1. cubic Cr$_{7}$Ge (Pm$\bar{3}$, cubic), +1% biaxial strain in the (001) plane: HISS electronic DOS in a window of about ±0.2 eV centered on the Fermi energy 0.476 states/eV per atom, E$_{strain}$ 4.532 meV atom⁻¹, avg. in-plane stress (+ = tension) 6.354 GPa
2. Rb2KTlI4 (P2/m): DFT-r2SCAN a 8.862 Å, b-axis lattice constant 5.114 Å, lattice parameter c 8.868 Å, D$_{calc}$ 4.039 g cm⁻³, mean nearest-neighbor separation 3.590 Å, lattice angle β of the conventional cell 109.4 deg
3. Sr2OIBr (Ima2), +0.75% biaxial strain in the (100) plane: DFT-r2SCAN largest Br–ligand distance in the first coordination shell 3.213 Å
4. rhombohedral InB$_{4}$NP$_{4}$ (R3m, rhombohedral): DFT-HSE06 theoretical smallest direct gap 1.631 eV, hole effective mass (harmonic mean over directions) 0.408 m₀
5. BaSrNiGa (R3m), at 2 GPa: PET-MAD-S 1.6 (machine-learned potential) (remark: without LO-TO splitting) highest optical phonon frequency at Γ 191 cm⁻¹
6. hexagonal MoP, +1.6% uniaxial strain along [1-100]: PET-MAD-S 1.6 (machine-learned potential) (remark: without LO-TO splitting) highest optical phonon frequency at Γ 369 cm⁻¹; vs measured: unstrained MoP (P-6m2): highest zone-centre phonon 409 cm⁻¹ (single crystal, Raman at room temperature)
7. Bi2Te2O7 (C2/m): DFT-PBEsol lowest q = 0 optical phonon frequency ν$_{opt}$ (minus sign if imaginary) -72.67 cm⁻¹, relative permittivity ε$_{r}$ (electronic contribution, averaged over directions) 5.467, long-wavelength refractive index n$_{∞}$ averaged over polarisation directions 2.338
8. Sr3CaN2Cl2 (R-3m): DFT-PBEsol theoretical band gap 1.30 eV
9. monoclinic ZnCu$_{2}$SiS$_{2}$Se$_{2}$ (C2, monoclinic): DD-RSH-CAM theoretical band gap 2.57 eV
10. hexagonal Ru$_{2}$Si (P$\bar{6}$2m, hexagonal), on the lattice of Co2Si: rMS-RPBEl electronic DOS in a window of about ±0.2 eV centered on the Fermi energy 0.510 states/eV per atom
11. rhombohedral MgK$_{2}$GeCl$_{6}$ (R$\bar{3}$, rhombohedral): DFT-PBEsol lowest q = 0 optical phonon frequency ν$_{opt}$ (minus sign if imaginary) -25.34 cm⁻¹, relative permittivity ε$_{r}$ (electronic contribution, averaged over directions) 3.441, long-wavelength refractive index n$_{∞}$ averaged over polarisation directions 1.855, birefringence (n$_{e}$ − n$_{o}$) -0.022
12. Cs2PoBrCl5 (I4mm), +1% isotropic strain within the (100) plane: DFT-PBEsol theoretical band gap 3.02 eV
13. anatase TiO$_{2}$ (I4$_{1}$/amd, tetragonal): LDA+U theoretical band gap 2.41 eV; vs measured: band gap 3.2 eV (anatase)
14. trigonal PtSnZr$_{2}$S$_{8}$ (P3m1, trigonal), on the lattice of Ti2SnPtS8: PBEsol+U+SOC theoretical smallest direct gap 1.091 eV
15. trigonal Al$_{3}$Cu$_{2}$ (P$\bar{3}$m1, trigonal): LAK formation energy -0.15 eV/atom
16. cubic CoFe$_{7}$ (Im$\bar{3}$m, cubic): DFT-PBEsol electronic DOS in a window of about ±0.2 eV centered on the Fermi energy 0.861 states/eV per atom, spin polarization near E$_{F}$ 31.43 %, highest spin moment of any atom 2.405 μ_B
17. tetragonal AlScN$_{2}$ (P4/nmm, tetragonal), at 3 GPa: PET-OMAD-S (machine-learned potential) volume 9.7 Å³/atom
18. triclinic GaAl$_{3}$O$_{4}$ (P1, triclinic), +1.2% uniaxial strain along [001]: GW (G0W0 from HSE06) theoretical smallest direct gap 4.876 eV
19. hexagonal Ta$_{2}$CB (P$\bar{6}$m2, hexagonal): DFT-r2SCAN formation energy -0.45 eV/atom
20. tetragonal CoSi$_{2}$ (I4/mcm, tetragonal), at 3 GPa: DFT-HSE06 (remark: without LO-TO splitting) highest optical phonon frequency at Γ 456 cm⁻¹
21. PdTl2Br6 (Fm-3m): BLYP theoretical smallest direct gap 0.351 eV
22. hexagonal Al$_{2}$PtRhTi$_{2}$ (P$\bar{6}$m2, hexagonal): DFT-PBEsol electronic DOS in a window of about ±0.2 eV centered on the Fermi energy 0.564 states/eV per atom
23. Hf2Pb (I4/mcm): DFT-PBEsol electronic DOS in a window of about ±0.2 eV centered on the Fermi energy 0.386 states/eV per atom
24. tetragonal SnMg$_{4}$SiO$_{8}$ (I$\bar{4}$, tetragonal): MACE-MPA-0 (machine-learned potential) bulk modulus B$_{0}$ 102 GPa
25. monoclinic FeRbSe$_{2}$ (C2/c, monoclinic), +1.6% biaxial strain in the (010) plane, other dimensions held: HSE12s magnetic moment per atom 0.00 μB per atom
26. Hf2MoPt (Fm-3m): PBEsol+DMFT largest screened d-shell local moment in the paramagnetic phase 0.000 μ_B, max. instantaneous d moment 1.641 μ_B, effective mass enhancement 1.022
27. monoclinic NiCuBa$_{2}$O$_{4}$ (C2/m, monoclinic), -3% biaxial strain in the (001) plane: TASK highest spin moment of any atom 0.517 μ_B
28. orthorhombic AlCsS$_{2}$ (Ama2, orthorhombic): DFT-HSE06 theoretical band gap 4.29 eV
29. monoclinic Al$_{2}$ScYN$_{4}$ (P2/m, monoclinic): DFT-PBEsol (remark: doubtful) ε(0) 37.7
30. B4N2PAs (P3m1), at 3 GPa: HISS volume 8.9 Å³/atom
31. β-Ga$_{2}$Se$_{3}$ (Cc, monoclinic): DFT (LDA) volume 23.5 Å³/atom; vs measured: volume 24.56 Å³/atom (diffraction)
32. tetragonal Ca$_{4}$Sr$_{2}$GeO$_{8}$ (I4/mmm, tetragonal): DFT-PBEsol electron band mass 0.40 m₀